First-principles data

## M'-TaYO4, initial space group Pc
DFT (PBE) results
remark: doubtful: it includes the strain energy of another functional's geometry
ΔH_f: -3.3 eV atom⁻¹
experiment: formation enthalpy = -2067 kJ/mol (M' monoclinic, powder, 298 K, oxide melt solution calorimetry with literature oxide enthalpies)

## ordered Sn0.25Ge0.25Si0.5O2 (Immm, #71)
DFT (PBEsol) results
mean atomic volume: 9 Å³ per atom

## Hg2SeTe (P3m1)
MACE-MPA-0 (machine-learned potential) results
mean atomic volume: 34 Å³ per atom

## ordered ZnSe0.2Te0.8 (Imm2, #44)
DFT (LDA) results
harmonic average of the effective mass of holes over crystal directions: 0.198 mₑ

## BAl7N8 (Pm)
HSE06@PBE results
calculated electronic band gap: 5.7 eV

## ordered Hf0.5Zr0.25Ti0.25O2 (Cmm2, #35)
DFT (PBE) results
calculated direct gap E_g,dir: 2.499 eV

## SbBN2 (P-6m2)
rev-vdW-DF2 results
remark: doubtful
cell length c: 4.839 Å

## Zn6B2C3O3 (Pmm2, #25)
MACE-MPA-0 (machine-learned potential) results
lowest zone-center optical phonon frequency (negative if imaginary): -222.2 cm⁻¹

## Li2TaNbO6 (C2)
PW91 results
m_e*: 1.83 mₑ

## LaRbS2 (R-3m, #166), biaxially strained by +2% in the (0001) plane
DFT (PBE) results
lowest zone-center optical phonon frequency (negative if imaginary): 61.75 cm⁻¹

## ordered Mg0.5Zn0.5S0.5Se0.5 (P3m1, #156), biaxially strained by +2% in the (0001) plane
HSE06@PBE results
calculated direct gap E_g,dir: 2.541 eV

## Nb5Ta2TiC4 (P3m1, #156)
SevenNet-l3i5 (machine-learned potential) results
ΔH_f: -0.6 eV atom⁻¹

## ordered BaHf0.5Zr0.5O3 (P4/mmm, #123)
DFT (LDA) results
ΔH_f: -3.8 eV atom⁻¹

## Fe2Hf (Fd-3m, #227)
DFT (PBEsol) results
transverse wave speed c_T in a polycrystalline solid: 2.727 km s⁻¹
Debye temperature from elastic wave velocities: 379.7 K

## Al2GaN3 (Immm, #71), biaxially strained by +2% in the (001) plane
GW (G₀W₀@PBE) results
calculated electronic band gap: 3.5 eV
experiment: Al2GaN3 (alloy, P63mc): band gap = 4.87 eV (film, optical transmittance and reflectance)

## ordered Hf0.25Zr0.75O2 (Immm, #71)
MACE-MPA-0 (machine-learned potential) results
mean atomic volume: 13 Å³ per atom

## cubic TiPbO3 (Pm-3m, #221)
PW91 results
polycrystalline Poisson's ratio ν (Hill average): 0.277
v_L (polycrystal): 6.069 km s⁻¹
transverse wave speed c_T in a polycrystalline solid: 3.373 km s⁻¹
Debye temperature from elastic wave velocities: 482.6 K
experiment: TiPbO3 (perovskite, P4mm): Poisson's ratio = 0.2 (ceramic, approximate); TiPbO3 (P4mm): Debye temperature = 337 K (polycrystal, calorimetric, specific heat)

## TaNbO5 (Pm), -2% biaxial strain in the (001) plane
PET-MAD-S 1.6 (machine-learned potential) results
ΔE vs. the undeformed cell: 12.75 meV atom⁻¹
mean in-plane stress (negative in compression): -6.958 GPa

## W6Ta (Fmmm, #69)
SevenNet-l3i5 (machine-learned potential) results
ΔH_f: 0.0 eV atom⁻¹

## Ge2ZrTiO6 (I4mm)
RPBE results
m_e*: 0.44 mₑ

## cubic double perovskite Sr2MnWO6 (Fm-3m)
DFT (PBEsol) results
magnetization M: 0.4 μB per atom

## ordered Sc0.75Al0.25N (C2/m, #12)
DFT (PBEsol) results
mean atomic volume: 10 Å³ per atom

## In2O3 (Pnma, #62)
DFT (r2SCAN) results
unit-cell parameter a: 5.730 Å
unit cell dimension b: 3.165 Å
cell length c: 13.11 Å
mass density: 7.756 g/cm³
mean nearest-neighbor separation: 2.139 Å
minimum nearest-neighbour distance for In: 2.093 Å
experiment: In2O3 (cubic, Ia-3): density = 7.18 g/cm³ (298 K)

## GeHfO3 (Amm2, #38)
PET-OMat-S (machine-learned potential) results
remark: without LO-TO splitting
top zone-centre optical mode: 608 cm⁻¹